Simulation summary

| Compound | Space group | System | Theory | Remark | Result | experiment |
|---|---|---|---|---|---|---|
| Sr2Sn | Fm-3m | - | r2SCANh | - | computed band gap E_g 1.1 eV | - |
| AlO3Y | P3m1, trigonal | ε_biax = -2% in the (0001) plane | SCAN | - | computed lowest direct band-gap energy E_dir 4.078 eV | - |
| RhSn2 | I4/mcm, tetragonal | - | r2SCAN meta-GGA | - | volume 20 Å³ per atom | volume = 19.25 Å³/atom (diffraction) |
| GaN2Sc | Pmn21, orthorhombic | - | DFT-LDA | - | computed band gap E_g 2.5 eV | - |
| O6SrV2 | C2/m, monoclinic | ε_biax = +2.4% in the (010) plane | HSE06+BSE | - | ground-state direct-exciton binding energy 1.599 eV; first bright exciton energy E_X 2.708 eV; n at 589 nm including e–h interaction 2.268 | - |
| CaCd2O3 | P-3m1, trigonal | - | PBEsol on HSE06 bands + spin-orbit coupling | - | orientation-averaged electron mobility at 300 K 272.4 cm2/V·s; basal-plane electron mobility at 300 K 276.1 cm2/V·s; c-axis electron mobility μ_n (300 K) 265.0 cm2/V·s | - |
| InNi2SbTi2 | I-42d, tetragonal | - | DFT (PBEsol) | - | G_Hill 71.35 GPa; Young's modulus (Voigt–Reuss–Hill average) 182.3 GPa; elastic stiffness coefficient c11 240.3 GPa; elastic stiffness coefficient c12 84.46 GPa; elastic stiffness coefficient c13 85.72 GPa; elastic stiffness coefficient c33 237.5 GPa | - |
| CdMg3O4 | R-3m, rhombohedral | - | HSE06 hybrid DFT | - | volume 10 Å³ per atom | - |
| Ba3SiO5 | P-43m | - | HSE06 hybrid DFT | - | computed lowest direct band-gap energy E_dir 4.437 eV | - |
| Cu2NbTi3 | P4/mmm, tetragonal | - | DFT (PBEsol) | - | mass density 6.743 g cm⁻³; mean nearest-neighbor separation 2.673 angstrom; length of lattice vector a 3.149 angstrom; c 9.030 angstrom; average distance from the Cu site to its 14 nearest neighbors 2.848 angstrom | - |
| Ga3Mn2Ru | P4/mmm, tetragonal | - | r2SCAN meta-GGA | - | density of electronic states g(E) within roughly 0.4 eV on either side of the Fermi level 0.524 states/eV per atom; spin polarization around the Fermi energy -42.57 %; maximum zone-centre phonon frequency ω_max of the modelled cell 251.8 cm⁻¹; largest atomic spin magnetic moment 3.662 μB | - |
| Ge3HfO8 | C2/m | - | HSE06+BSE | - | n at 589 nm including e–h interaction 2.059 | - |
| Cd4Te7Zn3 | R3m, rhombohedral | - | HSE06 hybrid DFT | - | computed lowest direct band-gap energy E_dir 1.619 eV | - |
| BaPdGaSi2 | I4mm | - | r2SCAN meta-GGA | - | formation enthalpy -0.5 eV per atom | - |
| Ti3PbB | Pm-3m | - | mBEEF | - | formation enthalpy -0.4 eV per atom | - |
| Heusler Co2SiTi | - | - | HSE06 hybrid DFT | without LO-TO splitting | top zone-centre optical mode 315 cm⁻¹ | - |
| Ta2CrCu | Fm-3m | - | RPA@PBEsol | doubtful: it includes the strain energy of another functional's geometry | formation enthalpy 0.1 eV per atom | - |
| AuCu | P-6m2, hexagonal | - | DFT-LDA | - | volume 14 Å³ per atom | AuCu (P4/mmm): volume = 14.39 Å³/atom (diffraction) |
| Br6MgRbSb | P312, trigonal | - | PET-OMat-S (machine-learned potential) | without LO-TO splitting | top zone-centre optical mode 234 cm⁻¹ | - |
| Co2GaGe | Fm-3m, cubic | - | DFT-LDA | - | lowest optical phonon frequency at Γ (imaginary shown as negative) 186.1 cm⁻¹ | - |
| S3SnTeV | P3m1, trigonal | - | r2SCAN+rVV10 | - | net spin moment 0.2 μ_B/atom | - |
| CaN2Sn | I-42d, tetragonal | - | PBEsol+D3(BJ) | doubtful: it relaxed to a cell whose proportions differ from the given one's by over 8% | computed lowest direct band-gap energy E_dir 1.260 eV | CaN2Sn (R-3m): band gap = 2.3 eV (UV-vis diffuse reflectance) |
| Pt2Cu2Al | I4/mmm | on the lattice of Co2Cu2Al | DFT (PBEsol) | - | mean nearest-neighbor separation 2.382 angstrom; average distance from the Pt site to its 8 nearest neighbors 2.481 angstrom | - |
| CsHfLi2RbSe4 | P2, monoclinic | - | PET-MAD-S 1.6 (machine-learned potential) | - | B_0 18 GPa | - |
| GaNPSb | P3m1, trigonal | fixed GaAlNP cell | MS2 | - | density of electronic states g(E) within roughly 0.2 eV on either side of the Fermi level 0.215 states/eV per atom | - |
| chalcopyrite InLiTe2 | I-42d, tetragonal | - | r2SCAN meta-GGA | - | lowest optical phonon frequency at Γ (imaginary shown as negative) 45.99 cm⁻¹; average κ_L at 300 K 5.186 W/(m·K); phonon thermal conductivity κ_ph in the plane normal to c at 300 K 4.497 W/(m·K); lattice thermal conductivity κ_L along c at 300 K 6.563 W/(m·K); average lattice thermal conductivity of the isotopically pure crystal at 300 K 5.281 W/(m·K) | - |
| BeSe | P4/nmm, tetragonal | - | r2SCAN+D3(BJ) | without LO-TO splitting | top zone-centre optical mode 619 cm⁻¹ | BeSe (F-43m): highest zone-centre phonon = 501 cm⁻¹ (film, Raman scattering) |
| weberite-type La3TaO7 | Cmcm | -1% uniaxial strain along [100] | r2SCAN meta-GGA | without LO-TO splitting | top zone-centre optical mode 840 cm⁻¹ | - |
| Pb2SSe2Sn | P-3m1, trigonal | +2% (10-10) biaxial strain, out-of-plane dimension fixed | r2SCAN meta-GGA | - | mean nearest-neighbor separation 3.023 angstrom; minimum first-shell distance around Sn 3.034 angstrom; longest Sn–neighbour distance in the first coordination sphere 3.064 angstrom | - |
| Lu2NbO8P | P-42m, tetragonal | - | r2SCAN meta-GGA | - | maximum zone-centre phonon frequency ω_max of the modelled cell 932.6 cm⁻¹ | - |
| F6InNaRb2 | I4/m, tetragonal | - | DFT (PBEsol) | - | B_0 40 GPa | - |
| Sr2Ir3Cu | R-3m | - | vdW-DF-cx | - | formation enthalpy -0.2 eV per atom | - |